When In3PAsSb(010) surface in Imm2 (4.4 Å slab) is calculated with GGA-PBEsol, the ionization energy is 4.81 eV.
We ran r²SCAN on a C dopant on a N site (site 1 of 2) in hexagonal Cr2N (sublattice concentration 1/9) and found that its N(E) within ~0.4 eV of EF is 1.015 states/eV per atom.
When a C dopant on a N site in rocksalt HfN (sublattice concentration 1/16) is calculated with LDA (remark: doubtful: it includes the strain energy of another functional's geometry), the substitution energy E_sub is 1.87 eV.
When C49 ZrSi2(001) surface (7.4 Å slab) is calculated with GGA-PBE, the surface energy γ is 1.51 J/m2.
When a neutral Al monovacancy (site 1 of 4) in GaAl2AsSb2 in P1 (24-atom cell, chemical potentials of the pure elements) is calculated with MACE-MPA-0 (machine-learned potential), the defect formation enthalpy ΔHf is 1.45 eV.
We ran r2SCAN+rVV10 on the (100) surface of HfO2 in P42/nmc (9.0 Å film) (remark: doubtful: it includes the strain energy of another functional's geometry) and found that its surface energy γ is 2.00 J/m2.
We ran GGA-PBEsol on orthorhombic MgSiN2 and found that its a is 5.276 Å, its b-axis length is 6.472 Å, its lattice parameter c is 4.994 Å, its calculated density is 3.132 g cm⁻³, its average nearest-neighbor distance is 1.827 Å and its mean nearest-neighbour (NN) distance of magnesium for a coordination number of 4 is 2.093 Å. As measured, it has a = 5.271, b = 6.469, c = 4.984 Å (10 K, time-of-flight neutron powder diffraction, on the paper's own axes) and a density of 3.12 g/cm³ (X-ray density, X-ray powder diffraction).
We ran rev-vdW-DF2 on a 2D sheet of Sn2Pt2Se7S (remark: doubtful) and found that its conduction band minimum below the vacuum level is 4.93 eV.
When ZnCd3Te2Se2 in Cmm2 is calculated with Stillinger-Weber (force field), the bulk elastic modulus is 52 GPa.
When a neutral Mn vacancy in layered Li2MnO3 in C2/m (36-atom cell) is calculated with LDA (remark: doubtful: the moment doesn't fit the electron count, so bands are partly filled on this k-mesh), the cell spin magnetic moment is 0.757 Bohr magnetons and the maximum site-projected spin moment is 2.526 Bohr magnetons.
We ran r2SCAN+D4 on PbFCl-type LaOCl and found that its volume per atom is 19.5 Å³ per atom. Experimentally, it has a volume of 19.47 Å³/atom (293 K, diffraction).
We ran LDA on Ag2F(10-10) surface in P-3m1 (7.5 Å slab) and found that its average nearest-neighbor distance is 2.311 Å, its film thickness (nucleus to nucleus) is 6.148 Å and its shortest interatomic distance d_min is 2.300 Å.